Compound; Space group; System; Method; Remark; Result; observed
Hf3Ni7; P-1; (01-1) surface, no spin; DFT-r2SCAN; -; surface energy 2.4 J/m²; -
gamma-brass Ag5Zn8; -; -; DFT-PBEsol; -; mean atomic volume 15 Å³ per atom; volume = 15.62 Å³/atom (diffraction)
orthorhombic Bi2GeO5; Cmc21, No. 36; -; DFT-r2SCAN; -; high-frequency dielectric constant ε∞ (r2SCAN) 4.90; -
tetragonal Te4TlY; P4/nbm, No. 125; -; r²SCAN+rVV10; -; net spin moment 0.0 Bohr magnetons per atom; -
Nb6PtCu; Pm-3; (210) surface; DFT-r2SCAN; -; surface energy 2.5 J/m²; -
monoclinic Er2Ga3Pd (20-1) surface; Cm, No. 8; -; DFT-r2SCAN; on the first side of (20−1), next to Er, Ga and Pd; "N2 dissociation barrier relative to the adsorbed molecule at the r2SCAN level 0.78 eV; N2 dissociation barrier starting from the gas-phase molecule at the r2SCAN level 0.17 eV; r2SCAN energy of N2 fragments coadsorbed on neighboring sites -1.75 eV; DFT-r2SCAN transition-state energy for bond cleavage in N2 0.17 eV"; -
monoclinic NiO4Te; P21/c, No. 14; -; a learned potential, on slabs that it relaxed and DFT didn't; -; "average surface energy of the equilibrium crystal shape from slabs relaxed with a machine-learned potential rather than DFT 1.47 J/m²; Wulff area fraction of the main facet family from slabs relaxed with a machine-learning potential but not with DFT 25 %; equilibrium morphology flatness from MLFF-optimised slabs without DFT re-optimisation 1.01; equilibrium morphology elongation (slabs optimised with an ML potential, not with DFT) 1.452; Wulff shape sphericity (MLIP-relaxed slabs, no DFT relaxation) 0.94"; -
rhombohedral Cu6Pd12Sn; R-3, No. 148; H_i; DFT-r2SCAN; -; "binding energy Eb of one inserted H atom 0.09 eV; volume occupied by a single inserted H atom 2.9 Å3; total magnetic moment of the cell with one extra H atom relative to the pristine cell 0.00 Bohr magnetons"; -
orthorhombic Ba3S5Si; Pnma, No. 62; V_S[0], in the sulfur-rich limit; DFT-r2SCAN; -; formation enthalpy 3.0 eV; -
Hf2Ge; P-62m; (10-10) surface; DFT-r2SCAN; -; WF 3.9 eV; -
Pd4As3Se5; R3; neutral Se vacancy, Se-rich; DFT-r2SCAN; -; formation enthalpy 0.8 eV; -
orthorhombic Ba3Pt2Zn (201) surface; Pnma, No. 62; -; DFT-r2SCAN; -; surface energy 0.5 J/m²; -
half-Heusler HfNiSn; F-43m; -; r²SCAN+rVV10; -; "crystallographic density Dx 10.65 g/cm3; decomposition energy ΔEd (compound minus competing phases) -194 meV/atom; atomisation energy per atom 5.72 eV/atom"; density = 10.5 g/cm³ (AgAsMg type, powder, X-ray density)
rock-salt yttrium nitride; -; -; DFT-HSE06; -; mean atomic volume 15 Å³ per atom; volume = 14.65 Å³/atom (diffraction)
tetragonal In4La9 (100) surface; I4/m, No. 87; -; DFT-r2SCAN; perhaps lowered by a distortion; surface energy 0.8 J/m²; -
monoclinic Ni3Zn22; C2/m, No. 12; -; DFT-r2SCAN; -; net spin moment 0.0 Bohr magnetons per atom; -
trigonal Ba9Ca17O27Sn; P3m1, No. 156; NM calculation; r²SCAN0; -; mean atomic volume 16 Å³ per atom; -
monoclinic Au5Pd7; C2/m, No. 12; -; DFT-r2SCAN; -; enthalpy of formation -0.1 eV/atom; -
2H-SiC; P63mc; V on Si's site; the study of a defect (r²SCAN, against HSE06's band edges); -; mid-gap defect formation energy in the most favourable chemical-potential limit 2.60 eV; -
hexagonal AlMg4Pt2Si (0001) surface; P-6m2, No. 187; -; RPBE; -; E_ads(H) from RPBE -0.19 eV; -
Cu3AsSe2S2; C2; (101) surface; the study of adsorption in HSE06+D4 (starting from r²SCAN's structures); -; "hydrogen adsorption energy E_ads at the HSE06-D4 level -0.95 eV; sulfur adsorption energy E_ads at the HSE06-D4 level 0.05 eV; HSE06+D4 adsorption energy difference (H minus S) -1.00 eV"; -
monoclinic Ba2SiTe4; P21/m, No. 11; -; DFT-r2SCAN; -; net spin moment 0.0 Bohr magnetons per atom; -
monoclinic Fe2In2S5; P2/c, No. 13; -; r²SCAN+rVV10; -; "crystallographic density Dx 4.37 g/cm3; decomposition energy ΔEd (compound minus competing phases) 100 meV/atom; atomisation energy per atom 3.96 eV/atom"; -
rhombohedral BiO3Tl; R-3, No. 148; -; DFT-r2SCAN; -; bulk elastic modulus 30 GPa; -
tetragonal BaCaTe4; P4/nbm, No. 125; -; DFT-HSE06; -; "calculated direct band gap 1.55 eV; bandgap calculated with spin–orbit coupling (SOC) 0.79 eV"; -
trigonal O8P3Rb (0001) surface; P-3, No. 147; -; DFT-r2SCAN; -; surface energy 0.4 J/m²; -
tetragonal Ga4Sb2SeSn; I-42m, No. 121; -; HSE06 with spin-orbit coupling where it matters, averaged at 300 K, over all directions; -; HSE06 mean hole effective mass mh* 0.36 m₀; -
Co2FeSi; Fm-3m; (110) surface; RPBE; -; "E_ads(H) from RPBE -0.57 eV; E_ads(N) from RPBE -0.23 eV; DFT-RPBE ΔΔE_ads(H − N) -0.345 eV"; -
monoclinic palladium nitrate; P21/c, No. 14; -; r²SCAN+rVV10; -; mean atomic volume 12 Å³ per atom; -
tetragonal FeZn2; I4/mmm, No. 139; -; DFT-r2SCAN; -; "largest atom-resolved magnetic moment 2.80 Bohr magnetons; spontaneous magnetization 0.77 T; absolute spin polarisation at the Fermi level 33 %; energetic preference for ferromagnetism over the lowest-lying alternative ordering 22 meV per magnetic atom"; -
rock-salt CaTe; Fm-3m; -; DFT-r2SCAN; -; bulk elastic modulus 40 GPa; bulk modulus = 41.8 GPa (rocksalt)
trigonal InSe3Si; P-31m, No. 162; -; r²SCAN+rVV10; -; enthalpy of formation -0.6 eV/atom; -